ScPb2TaS6 in Fm-3m / PBEsol (remark: doubtful: the gap is so narrow that the bands may be crossed or inverted) / calculated band gap 0.04 eV
LaHg2 in P6/mmm, -3% biaxial strain parallel to (0001), zero out-of-plane strain / PBEsol / average DOS within approximately ±0.2 eV of the Fermi level 0.688 states/eV per atom / average Fermi velocity 5.575 10⁵ m/s / strain-induced change in total energy 30.23 meV/atom / mean in-plane stress (negative in compression) -7.090 GPa
δ′-NbN in P63/mmc / optB88-vdW / V/N 11.0 Å3/atom [measured: volume 10.55 Å³/atom (diffraction)]
ZrNbN2 in Pmm2, keeping the TaNbN2 lattice / r2SCAN / average DOS within approximately ±0.2 eV of the Fermi level 0.456 states/eV per atom / average Fermi velocity 3.772 10⁵ m/s
ordered In0.4Ga0.6P0.8As0.2 in Imm2, +1.6% biaxial strain parallel to (010), zero out-of-plane strain / PBE / electron effective mass 0.04 m0
NbMnSi2 in Pmn21 / PBEsol / formation energy from the elements -0.48 eV/atom
ordered Ge0.4Si0.6 in R3m, (0001) in-plane biaxial strain of +2% / GFN1-xTB (tight binding) / electron effective mass 0.33 m0
ordered W0.75Mo0.25Se2 in Pmm2, +1.5% biaxial strain parallel to (010), zero out-of-plane strain / PBE+D3(BJ) (remark: doubtful) / electron effective mass 0.73 m0
h-YFeO3 in P63/mmc, spin polarization neglected / r2SCAN / average DOS within approximately ±0.2 eV of the Fermi level 1.211 states/eV per atom / energy relative to the ferromagnetically initialized state 2230 meV per Fe atom
ScGe2SbTe5 in P3m1, (10-10) in-plane biaxial strain of -0.5% / rev-vdW-DF2 / V/N 29.0 Å3/atom
HfSe2, sheet / PBEsol / calculated band gap 0.45 eV
L12 YAl3 / AM05 / formation energy from the elements -0.44 eV/atom [measured: YAl3 (P63/mmc): formation enthalpy -0.481 eV per atom (give or take 0.019, at 298 K, by high-temperature Calvet calorimetry)]